DFT results

Sc3Zr [P-6m2] by GGA-PBEsol → unit cell dimension a 3.252 Å, c lattice constant 10.15 Å, density ρ 4.037 g/cm3, mean distance to the closest neighbouring atom 3.140 Å
tetragonal CsCuC₂ [P4₂/mmc, #131], ε_[110] = -0.75%, uniaxial by r2SCAN meta-GGA → unit cell dimension a 4.906 Å, c lattice constant 9.302 Å, density ρ 3.271 g/cm3, mean distance to the closest neighbouring atom 1.939 Å, shortest Cs–neighbor distance in the first coordination shell 3.431 Å, maximum first-shell bond length around cesium 3.443 Å [experimental value: unstrained CsCuC2 (P42/mmc): a = 4.941 Å (X-ray powder diffraction)]
Sc2ZrIn [P4/mmm], -2% biaxial strain in the (001) plane by r2SCAN meta-GGA → unit cell dimension a 3.276 Å, c lattice constant 8.533 Å, density ρ 5.365 g/cm3, mean distance to the closest neighbouring atom 3.127 Å, shortest Sc–neighbor distance in the first coordination shell 3.105 Å, maximum first-shell bond length around scandium 3.276 Å
trigonal InAl₃N₄ [P3m1, #156], at 4 GPa by r2SCAN meta-GGA → unit cell dimension a 3.181 Å, c lattice constant 10.40 Å, density ρ 4.590 g/cm3, mean distance to the closest neighbouring atom 1.897 Å, shortest N–neighbor distance in the first coordination shell 1.854 Å, maximum first-shell bond length around nitrogen 2.057 Å
NbRuIrCo [Pmmm] by r2SCAN meta-GGA → unit cell dimension a 3.763 Å, b-axis length 3.793 Å, c lattice constant 3.854 Å, density ρ 13.44 g/cm3, mean distance to the closest neighbouring atom 2.672 Å, shortest Ru–neighbor distance in the first coordination shell 2.672 Å
SiGe [R-3m] by r2SCAN meta-GGA → unit cell dimension a 3.925 Å, c lattice constant 19.24 Å, density ρ 3.910 g/cm3, mean distance to the closest neighbouring atom 2.394 Å
Ga3AlP2Sb2 [Pmm2] by r2SCAN meta-GGA → unit cell dimension a 4.095 Å, b-axis length 4.096 Å, c lattice constant 11.64 Å, density ρ 4.608 g/cm3, mean distance to the closest neighbouring atom 2.469 Å
monoclinic PbCd₂Te₃ [Cc, #9] by GGA-PBEsol (remark: doubtful) → unit cell dimension a 7.752 Å, b-axis length 15.56 Å, c lattice constant 7.687 Å, β (conventional cell) 107.8 °
Al2PSb [P3m1], at 1 GPa by r2SCAN meta-GGA → unit cell dimension a 4.081 Å, c lattice constant 6.760 Å, density ρ 3.520 g/cm3, mean distance to the closest neighbouring atom 2.444 Å, shortest P–neighbor distance in the first coordination shell 2.370 Å, maximum first-shell bond length around phosphorus 2.452 Å
monoclinic HfTiSe₂Te₂ [Pm, #6], +1% equibiaxial strain in (100) by r²SCAN+D3(BJ) → unit cell dimension a 6.420 Å, b-axis length 3.795 Å, c lattice constant 6.572 Å, density ρ 6.633 g/cm3, mean distance to the closest neighbouring atom 2.661 Å, shortest Te–neighbor distance in the first coordination shell 2.800 Å
LiNbO3-type LiTaO₃, +1.5% equibiaxial strain in (0001) by r2SCAN meta-GGA → unit cell dimension a 5.214 Å, c lattice constant 13.69 Å, density ρ 7.291 g/cm3, mean distance to the closest neighbouring atom 1.953 Å, shortest O–neighbor distance in the first coordination shell 1.923 Å, maximum first-shell bond length around oxygen 2.297 Å [experimental value: unstrained LiTaO3 (R3c): a = 5.153, c = 13.781 Å (diffraction); unstrained LiTaO3 (trigonal, R3c): density = 7.45 g/cm³ (single crystal, 298 K)]
SrLaO4 [Cm] by GGA-PBEsol → unit cell dimension a 6.951 Å, b-axis length 4.051 Å, c lattice constant 6.756 Å, density ρ 5.105 g/cm3, mean distance to the closest neighbouring atom 2.005 Å, β (conventional cell) 96.60 °